DFT results

formula  space group  theory  mean atomic volume [Å^3/atom]  lab value
Ni5ZnAl2  Pbam  r2SCAN+rVV10  11.2  -
Hg4CdSe5  I-4m2  HSEsol  28.3  -
Ba2Cd6Sn3  P-62m  r2SCAN  28.8  -
LuCu6O8I  Fm-3m  r2SCAN+U  12.3  -
wurtzite-derived Zn3MoN4  -  r2SCAN  12.1  volume = 12.33 Å³/atom (295 K, diffraction)
beta-gold monoselenide  C2/m  rev-vdW-DF2  23.4  volume = 23.02 Å³/atom (diffraction)
CaIrGa  Pnma  r2SCAN  19.2  -
KMgP  P4/nmm  r2SCAN  24.9  -
Ba2Ta2O7  Cmcm  r2SCAN  14.8  -
Cs2P2S6  Immm  rev-vdW-DF2  29.4  -
NaIn2Ga  P4/mmm  PBEsol  22.7  -
AgCdInS3  C222_1  HSE06  25.0  -